- Mg$_{2}$HgZn$_{2}$Te$_{5}$ [R3m, rhombohedral], +4.5% shear deformation between [0001] and [11-20]: DFT-PBEsol (remark: without LO-TO splitting) highest phonon wavenumber at q = 0 (without LO–TO splitting) 280 1/cm
- Ca$_{2}$In$_{2}$S$_{5}$ [P-3m1, trigonal], (0001) plane strained biaxially by -1.6%: rVV10 (remark: without LO-TO splitting) highest phonon wavenumber at q = 0 (without LO–TO splitting) 399 1/cm
- Mo$_{2}$N (dimolybdenum nitride) [R-3m, rhombohedral], pressure: 2 GPa: MACE-MPA-0 (machine-learned potential) (remark: without LO-TO splitting) highest phonon wavenumber at q = 0 (without LO–TO splitting) 504 1/cm
- Pt3Ni2Cu [P4/mmm]: DFT (r2SCAN) (remark: doubtful; without LO-TO splitting) highest phonon wavenumber at q = 0 (without LO–TO splitting) 245 1/cm
- SrBeSbH [P3m1], -1.5% uniaxial strain along [0001]: DFT (r2SCAN) (remark: without LO-TO splitting) highest phonon wavenumber at q = 0 (without LO–TO splitting) 1532 1/cm
- Sr$_{2}$ScSbO$_{6}$ [I4/m, tetragonal], (110) plane strained biaxially by -0.8%: DFT (r2SCAN) (remark: without LO-TO splitting) highest phonon wavenumber at q = 0 (without LO–TO splitting) 804 1/cm
- ZrMoSi$_{4}$C$_{6}$ [Pmm2, orthorhombic]: DFT (r2SCAN) (remark: without LO-TO splitting) highest phonon wavenumber at q = 0 (without LO–TO splitting) 862 1/cm
- Ca$_{2}$Ge$_{3}$ [C2/m, monoclinic]: DFT-PBEsol (remark: without LO-TO splitting) highest phonon wavenumber at q = 0 (without LO–TO splitting) 209 1/cm
- Li$_{2}$SiSSe$_{2}$ [Cmc2$_{1}$, orthorhombic], lattice parameters set to Li$_{2}$GeSSe$_{2}$ values: DFT (r2SCAN) (remark: without LO-TO splitting) highest phonon wavenumber at q = 0 (without LO–TO splitting) 475 1/cm
- BiInO2S [P4mm]: DFT (LDA) (remark: without LO-TO splitting) highest phonon wavenumber at q = 0 (without LO–TO splitting) 542 1/cm
- La$_{2}$CoNiO$_{6}$ [R-3, rhombohedral]: DFT-PBEsol (remark: doubtful; without LO-TO splitting) highest phonon wavenumber at q = 0 (without LO–TO splitting) 564 1/cm
- LiBiF$_{6}$ (lithium hexafluorobismuthate) [P312, trigonal]: PET-MAD-S 1.6 (machine-learned potential) (remark: without LO-TO splitting) highest phonon wavenumber at q = 0 (without LO–TO splitting) 545 1/cm
- RuCo3Al4 [P4/mmm]: DFT (r2SCAN) (remark: without LO-TO splitting) highest phonon wavenumber at q = 0 (without LO–TO splitting) 430 1/cm
- NbRh [P4/mmm]: hybrid DFT (HSE06) (remark: without LO-TO splitting) highest phonon wavenumber at q = 0 (without LO–TO splitting) 224 1/cm
- Sr2TiSnO6 [I4/m]: hybrid DFT (HSE06) (remark: without LO-TO splitting) highest phonon wavenumber at q = 0 (without LO–TO splitting) 822 1/cm
- Cu$_{2}$Ga$_{2}$Al [P-3m1, trigonal]: DFT-PBEsol (remark: without LO-TO splitting) highest phonon wavenumber at q = 0 (without LO–TO splitting) 310 1/cm
- InAl$_{3}$P$_{3}$Sb [Pmm2, orthorhombic]: PET-OMAD-S (machine-learned potential) (remark: without LO-TO splitting) highest phonon wavenumber at q = 0 (without LO–TO splitting) 414 1/cm
- Hg4ZnSe5 [R3m]: DFT-PBEsol (remark: without LO-TO splitting) highest phonon wavenumber at q = 0 (without LO–TO splitting) 214 1/cm
- CuAgGaBO$_{4}$ [I-4, tetragonal]: DFT-PBEsol (remark: without LO-TO splitting) highest phonon wavenumber at q = 0 (without LO–TO splitting) 865 1/cm
- hcp Fe [P63/mmc], +2.25% shear strain between [0001] and [1-100]: PET-OMat-S (machine-learned potential) (remark: without LO-TO splitting) highest phonon wavenumber at q = 0 (without LO–TO splitting) 301 1/cm
- CdHg2Zn2Se5 [R3m], +3.6% biaxial strain in the (0001) plane: PET-OMAD-S (machine-learned potential) (remark: without LO-TO splitting) highest phonon wavenumber at q = 0 (without LO–TO splitting) 216 1/cm
- Ti$_{2}$Ir$_{2}$BiSb [P-4m2, tetragonal], lattice parameters set to Hf$_{2}$Ir$_{2}$BiSb values: PET-OMAD-S (machine-learned potential) (remark: without LO-TO splitting) highest phonon wavenumber at q = 0 (without LO–TO splitting) 234 1/cm
- Y2AsO2 [I4/mmm]: DFT-PBEsol (remark: without LO-TO splitting) highest phonon wavenumber at q = 0 (without LO–TO splitting) 567 1/cm
- CaWO4 [I41/a], +2.25% shear strain between [001] and [110]: DFT (r2SCAN) (remark: without LO-TO splitting) highest phonon wavenumber at q = 0 (without LO–TO splitting) 925 1/cm [experiment: unstrained CaWO4 (I41/a): highest zone-centre phonon = 910 cm⁻¹ (spontaneous Raman)]